DFT results

titanium(IV) oxide in P4_2/nmc by revPBE => mean atomic volume 10.6 A^3/atom [observed: TiO2 (P42/mnm): volume 10.40 Å³/atom (diffraction)]
NiFe intermetallic in P4/nmm, (110)-plane biaxial strain: -1% by PET-OMat-S (machine-learned potential) => mean atomic volume 11.1 A^3/atom [observed: unstrained NiFe (P4/mmm): volume 11.49 Å³/atom (diffraction)]
MgCuW2O8 in P2 by PBE => mean atomic volume 11.3 A^3/atom
lead cadmium selenide (PbCdSe2) in Pmn2_1 by WC => mean atomic volume 26.2 A^3/atom
SiP2O7 in P63/m by PBE+D3 => mean atomic volume 11.9 A^3/atom [observed: SiP2O7 (P21/c): volume 10.88 Å³/atom (diffraction)]
SnSi3Ge4 in Amm2 by MS2 => mean atomic volume 23.0 A^3/atom
LaSb2FeO6 in R3 by PET-OMat-S (machine-learned potential) (remark: doubtful: it relaxed to a cell whose proportions differ from the given one's by over 8%) => mean atomic volume 17.6 A^3/atom
Mg2GeSiO6 in R3, (0001)-plane biaxial strain: -0.5% by MACE-MPA-0 (machine-learned potential) => mean atomic volume 9.5 A^3/atom
Pb3S2Se in I4/mmm by TPSS => mean atomic volume 27.6 A^3/atom
Ni4GeSi3 in R3, (11-20)-plane biaxial strain: -0.5% by PBEsol => mean atomic volume 11.5 A^3/atom
elemental gallium-II in I-43d, +1.5% uniaxial strain parallel to [110] by PBE => mean atomic volume 19.0 A^3/atom [observed: unstrained Ga (Cmcm): volume 18.68 Å³/atom (257 K, diffraction)]
lithium nitrate in R-3c by PBE => mean atomic volume 10.0 A^3/atom
VCuBr2F in P2/m, under 5 GPa pressure by r2SCAN => mean atomic volume 18.7 A^3/atom
tungsten molybdenum nitride (W3Mo5N8) in P-3m1, -1% uniaxial strain parallel to [1-100] by PBEsol => mean atomic volume 9.9 A^3/atom
gallium aluminum antimonide (GaAlSb2) in P3m1 by PET-MAD-S 1.6 (machine-learned potential) => mean atomic volume 29.2 A^3/atom
lithium lanthanum titanium oxide (LiLaTi2O6) in I-42m, under 6 GPa pressure by r2SCAN => mean atomic volume 10.9 A^3/atom
Zn4PTe2Br in Pmm2 by PBEsol => mean atomic volume 26.2 A^3/atom
yttrium lutetium aluminum oxide (YLuAl2O6) in P-3m1 by r2SCAN => mean atomic volume 11.5 A^3/atom
Cu4PdNiSn2 intermetallic in Pmm2 by r2SCAN => mean atomic volume 14.1 A^3/atom
barium calcium titanium oxide (BaCaTi2O6) in P4/mmm by PBEsol => mean atomic volume 12.0 A^3/atom
molybdenum tantalum sulfide (MoTaS4) in P-6m2 by rVV10 => mean atomic volume 19.3 A^3/atom
magnesium zinc oxide (MgZnO2) in P3m1, +2% uniaxial strain parallel to [0001] by rigid-ion Morse (force field) => mean atomic volume 11.9 A^3/atom
Mn6RuPd intermetallic in P-6m2, (0001)-plane biaxial strain: +0.75% by MACE-MPA-0 (machine-learned potential) => mean atomic volume 12.9 A^3/atom
B1 indium monoantimonide, (001)-plane biaxial strain: +0.5% by LDA => mean atomic volume 26.6 A^3/atom [observed: unstrained InSb (F-43m): volume 33.98 Å³/atom (diffraction)]